Simulation summary

Q: What does PBEsol give for Mn2ZnAl (P4/mmm)?
A: The volume per atom is 12.8 Å³ per atom.

Task: estimate the PBE result for titanium nitride (TiN).
Answer: volume per atom 9.6 Å³ per atom
In the lab, it shows a volume of 9.49 Å³/atom (diffraction).